DFT results

| Compound | Symmetry | Method | ΔE_f [eV atom⁻¹] | lab value |
|---|---|---|---|---|
| Ba₃ZnSb₂O₉ | P6₃/mmc | LDA | -2.41 | - |
| NaSb | P21/c | LDA | -0.34 | formation enthalpy -66.2 kJ/mol |
| A15 Cr3Ga | Pm-3n | r2SCAN+D4 | -0.01 | formation enthalpy -47.2 kJ/mol (powder, 298 K, direct synthesis calorimetry) |
| A15 Nb₃Au | - | vdW-DF-cx | -0.12 | - |